DFT (PBEsol) gives Ba₆Ni₅O₁₅ (space group R32) a max. atomic spin moment m_s of 1.449 μB. hybrid DFT (HSE06) predicts that a neutral O interstitial in Rb4IrO4 (space group I4/m) (36-atom cell, from the pure elements) (remark: not the ground state; doubtful: it includes the strain energy of another functional's geometry) has an energy of formation of -0.20 eV. DFT (r2SCAN) gives a P dopant on a Ge site (P_Ge) (next to 1 Ge, 1 Si and 2 Sn) in ordered Sn₀.₄Si₀.₂Ge₀.₄ (space group Cm) (12.5% P substitution) a unit-cell parameter a of 21.89 Å, a unit-cell edge length b of 4.258 Å, a c-axis length of 5.937 Å, an average nearest-neighbor distance at the 4-coordinate dopant site of 2.507 Å and a relative variation of the volume per atom of -0.230 %. hybrid DFT (HSE06) predicts that Ge substituting for Zn (site 1 of 2) in Zn3V2O8 (space group Cmce) (1 in 6) (remark: doubtful) has a computed largest gap near E_F of 2.623 eV. In the lab, undoped Zn3V2O8 (Cmce) shows a band gap of 2.96 eV (powder, UV-vis absorption edge with integrating sphere).